PbAsO2Cl (P212121): theory against experiment

### Volume
| source | value | notes |
|---|---|---|
| r2SCAN | 20.03 Å³/atom | calculated |
| experiment | 19.56 Å³/atom | diffraction |